DFT results

[Boltzmann equation in the hybrid HSE06] monoclinic AlNbO4 (C2/m): proportion of lattice thermal conductivity due to interband phonon tunnelling at room temperature (Boltzmann transport, HSE06) = 2.37 %, lattice thermal conductivity anisotropy ratio κ_max/κ_min at room temperature (BTE, HSE06) = 1.45, LTC in the most thermally resistive direction at room temperature from the phonon Boltzmann equation at the HSE06 level = 15.04 W/(m K), average phonon linewidth-to-frequency ratio at room temperature from the Boltzmann transport equation with HSE06 = 1.32 %, κl,avg (HSE06, T = 300 K) = 17.39 W/(m K) [experiment: thermal conductivity = 2 W/(m K) (polycrystal, 90.6% dense, 298 K, laser flash with DSC heat capacity)]
[Boltzmann equation in the hybrid HSE06] Cu₂GaBS₄ (I4̄): proportion of lattice thermal conductivity due to interband phonon tunnelling at room temperature (Boltzmann transport, HSE06) = 1.97 %, lattice thermal conductivity anisotropy ratio κ_max/κ_min at room temperature (BTE, HSE06) = 1.05, LTC in the most thermally resistive direction at room temperature from the phonon Boltzmann equation at the HSE06 level = 5.83 W/(m K), average phonon linewidth-to-frequency ratio at room temperature from the Boltzmann transport equation with HSE06 = 1.99 %, κl,avg (HSE06, T = 300 K) = 5.94 W/(m K)
[Boltzmann equation in the hybrid HSE06] NiTiF₆ (R3̄): proportion of lattice thermal conductivity due to interband phonon tunnelling at room temperature (Boltzmann transport, HSE06) = 12.21 %, average phonon linewidth-to-frequency ratio at room temperature from the Boltzmann transport equation with HSE06 = 3.64 %
[Boltzmann equation in the hybrid HSE06] Ag2MgGeTe4 (I-42m): proportion of lattice thermal conductivity due to interband phonon tunnelling at room temperature (Boltzmann transport, HSE06) = 6.52 %, lattice thermal conductivity anisotropy ratio κ_max/κ_min at room temperature (BTE, HSE06) = 1.32, LTC in the most thermally resistive direction at room temperature from the phonon Boltzmann equation at the HSE06 level = 1.12 W/(m K), average phonon linewidth-to-frequency ratio at room temperature from the Boltzmann transport equation with HSE06 = 3.59 %, κl,avg (HSE06, T = 300 K) = 1.4 W/(m K)
[Boltzmann equation in the hybrid HSE06] Cd(VO)₂(PO₄)₂ (Fdd2): proportion of lattice thermal conductivity due to interband phonon tunnelling at room temperature (Boltzmann transport, HSE06) = 46.89 %, average phonon linewidth-to-frequency ratio at room temperature from the Boltzmann transport equation with HSE06 = 5.52 %
[Boltzmann equation in the hybrid HSE06] ordered BeTe₀.₅Se₀.₅ (I4̄2d): proportion of lattice thermal conductivity due to interband phonon tunnelling at room temperature (Boltzmann transport, HSE06) = 0.43 %, lattice thermal conductivity anisotropy κ_max/κ_min at room temperature (HSE06) = 1.02, lowest principal lattice thermal conductivity κ_lat at room temperature with the HSE06 hybrid functional = 46.09 W/(m K), mean relative phonon linewidth at room temperature (HSE06) = 0.2 %, average κL at room temperature (HSE06, BTE) = 46.33 W/(m K)
[Boltzmann equation in the hybrid HSE06] RbV(HPO3)2 (Cmc21): proportion of lattice thermal conductivity due to interband phonon tunnelling at room temperature (Boltzmann transport, HSE06) = 18.95 %, average phonon linewidth-to-frequency ratio at room temperature from the Boltzmann transport equation with HSE06 = 4.10 %
[Boltzmann equation in the hybrid HSE06] AgGa₅S₈ (P4̄2m): proportion of lattice thermal conductivity due to interband phonon tunnelling at room temperature (Boltzmann transport, HSE06) = 3.57 %, lattice thermal conductivity anisotropy ratio κ_max/κ_min at room temperature (BTE, HSE06) = 3.05, lowest principal lattice thermal conductivity κ_lat at room temperature with the HSE06 hybrid functional = 1.76 W/(m K), average phonon linewidth-to-frequency ratio at room temperature from the Boltzmann transport equation with HSE06 = 1.85 %, average κL at room temperature (HSE06, BTE) = 4.17 W/(m K)